{"compound": "LaPdGe2Si", "space_group": "#107", "method": "r2SCAN", "resistivity from phonons at 300 K (in the basal plane) [μΩ cm]": 13.52, "resistivity from phonons at 300 K (along c) [μΩ cm]": 42.95, "electron-phonon coupling constant λ": 0.358, "electrons' mean free path at 300 K [nm]": 10.92}
{"compound": "Li2GaAlSe4", "space_group": "#121", "method": "LDA", "calculated smallest direct gap [eV]": 1.708}
{"compound": "CdZnO2", "space_group": "#115", "method": "r²SCANh", "calculated smallest direct gap [eV]": 1.153}
{"compound": "RaNiBr6", "space_group": "#166", "method": "PBEsol", "bulk modulus [GPa]": 25}
{"compound": "Ba3Sc2ZrO9", "space_group": "#164", "system": "+4.5% biaxial strain in the (11-20) plane, other dimensions held", "method": "HSEsol+SOC", "calculated band gap [eV]": 0.00}
{"compound": "CsRb2At3", "space_group": "#164", "system": "-0.5% biaxial strain in the (0001) plane", "method": "r2SCAN", "strain normal to the (0001) plane [%]": 0.620}
{"compound": "Y3ScCu4Si4", "space_group": "#12", "method": "PET-OMat-S (machine-learned potential)", "remark": "doubtful: the cell and its end members may not have kept one structure", "energy of mixing from YCuSi and ScCuSi in the P63/mmc structure [meV/atom]": 9.201}
{"compound": "Al2Ga4PAs5", "space_group": "#25", "method": "r2SCAN", "formation energy [eV per atom]": -0.52}
{"compound": "Ba3Br5Cl", "space_group": "#38", "method": "r2SCAN", "electron effective mass [electron masses]": 0.58}
{"compound": "Ta2NbTi3C3", "space_group": "#156", "system": "on the lattice of Ta2NbMo3C3", "method": "r²SCAN+D3(BJ)-ATM", "density of states within about 0.2 eV of the Fermi level [states/eV per atom]": 0.897}
{"compound": "GeO2", "space_group": "C2/c", "expt.": "GeO2 (P42/mnm): electronic permittivity 4.4 (along c); GeO2 (amorphous): refractive index 1.607 (at 589 nm)", "method": "r2SCAN", "mean electronic relative permittivity": 3.018, "long-wavelength refractive index (mean over directions)": 1.737}
{"compound": "GaAl4PAs4", "space_group": "Imm2", "system": "at 6 GPa", "method": "HSE06", "volume [Å³ per atom]": 21.0}